r²SCAN+U+rVV10 gives NaCuO (I4/mmm) a formation enthalpy of -1.14 eV per atom.
r²SCAN, with independent particles gives Au2Al2Sn (P63/mmc) an imaginary part of the film's refractive index at 193 nm of 1.75, a Re(ñ) of the film at 193 nm of 0.91 and a film thickness required to reach an optical density of 3 at 193 nm of 65 nm.
r²SCAN+rVV10 predicts that SnCdCu2Te3Se (Cm, no. 8) has a cell volume per atom of 28.3 Å³ per atom.
r²SCAN+U gives InNi2BiO6 (R3, no. 146) a calculated density of 7.70 g/cc and a decomposition energy (negative if stable) of -2 meV atom⁻¹.
perturbation theory (r²SCAN) gives GeS2 (I-42d, no. 122) a high-frequency dielectric constant ε∞ used in the AMSET calculation of 5.3.
r²SCANh predicts that Mo3ThRb2O12 (C2/c, no. 15) has a magnetic moment per atom of 0.00 μB per atom.
r²SCAN+U gives the (210) face of MnO2 (I4/m, no. 87) a γ_surf of 1.10 J m⁻².
HSE gives In2S3 (Imm2, no. 44) a computed band gap of 1.88 eV. As measured, In2S3 (I41/amd) has a band gap of 2.12 eV (powder, optical characterisation).
r²SCAN predicts that D03 Fe3Ge has a maximum magnetic moment on an individual atom of 2.71 Bohr magnetons, a Js of 1.76 T, an abs((N_↑ − N_↓)/(N_↑ + N_↓)) at EF of 46 % and a ferromagnetic stabilization energy relative to the lowest competing magnetic order of 96 meV per magnetic atom. As measured, it has a saturation moment per atom of 1.323 μB (saturation magnetisation). As measured, Fe3Ge (Pm-3m) has an ordered moment of 2.2 μB (for Fe, by magnetisation measurements).
r²SCAN predicts that the (010) surface of ScSi (Pnma) has a γ_surf of 1.42 J m⁻².
PBE0 predicts that SnHf3O8 (P2, no. 3) has a computed direct gap Eg^dir of 6.41 eV, a calculated density of 8.90 g/cc and a decomposition energy (negative if stable) of 31 meV atom⁻¹.
r²SCAN gives BaLi2Si (Pmmn, no. 59) a cell volume per atom of 24.8 Å³ per atom. As measured, it has a volume of 25.00 Å³/atom (diffraction).
r²SCAN gives elpasolite BiNaCs2Cl6 a computed band gap of 4.19 eV. Experiment gives BiNaCs2Cl6 (Fm-3m) an optical gap of 3.42 eV (UV-vis absorption).
r²SCAN gives CaFe2O4-type Gd2BaO4 (remark: without LO-TO splitting) a maximum zone-center phonon frequency (no LO-TO splitting) of 562 cm^-1.
r²SCAN predicts that AgNi3N (Pm-3m, no. 221) has a formation enthalpy of 0.01 eV per atom.
r²SCAN predicts that Sr2Cu2HfSe5 (C2/m) has a cell volume per atom of 23.4 Å³ per atom.
r²SCAN+rVV10 predicts that YCa2Se3 (P-3m1, no. 164) has a reflectivity difference ΔR between polarisations at λ = 633 nm of 16 points.
Boltzmann equation in r²SCAN gives RhCd6O8 (Fm-3m, no. 225) (remark: without scattering by electrons or spins) a max-to-min anisotropy ratio of the phonon thermal conductivity at 300 K from r²SCAN BTE calculations of 1.00, a lattice thermal conductivity along the least conductive direction at 300 K (r2SCAN) of 4.64 W/(m K) and an orientation-averaged phonon thermal conductivity at 300 K from r²SCAN Boltzmann transport calculations of 4.64 W/(m K).
r²SCAN predicts that the (110) face of GaAgTeSe (Cc, no. 9) has a γ_surf of 0.32 J m⁻².
Boltzmann equation in PET-OMat, on a structure that the potential relaxed and DFT didn't gives NaAlH4 (I41/a) (temperature: 300) an orientationally averaged κph at T = 300 K from the BTE with MLIP force constants of 2.13 W/(m K), a largest principal value of the lattice thermal conductivity tensor at 300 K (machine learning interatomic potential, phonon BTE) of 2.30 W/(m K), a phonon thermal conductivity κph in the direction where it is lowest, from the Boltzmann equation with an ML potential at 300 K of 1.77 W/(m K), a κph anisotropy ratio (max/min, 300 K, MLFF + BTE) of 1.30, an average lattice thermal conductivity without isotope scattering at 300 K from the Boltzmann transport equation with a machine-learned interatomic potential of 2.13 W/(m K) and an avg. phonon linewidth/frequency (300 K, BTE, ML potential) of 4.00 %.
r²SCAN predicts that the (131) surface of BaIn2Te4 (Cccm) has a γ_surf of 0.30 J m⁻².
r²SCAN with independent particles and HSE06's gap, at 589 nm predicts that W2YKO8 (C2/m, no. 12) has a birefringence at 589 nm (if below the direct band gap) of 0.019 and a refractive index at 589 nm (for photon energies below the direct gap) of 2.08.
GGA-PBEsol predicts that Ir6Sc2B (Fm-3m, no. 225) has a calculated density of 16.44 g/cc, a decomposition energy (negative if stable) of -103 meV atom⁻¹ and a density of states at the Fermi level of 0.41 per eV per atom.
DD-RSH-CAM with spin-orbit coupling gives HfBa4As4 (P42/nmc, no. 137) a computed DD-RSH-CAM minimum direct gap minus fundamental gap of 0.02 eV.